B2 LaMg was studied in TPSS, where its volume equals 30.6 Å³/atom. When it is measured, the volume is 31.29 Å³/atom (diffraction).
ordered AlP0.8As0.2 (R-3m) was studied in r²SCAN, where its volume equals 16.5 Å³/atom.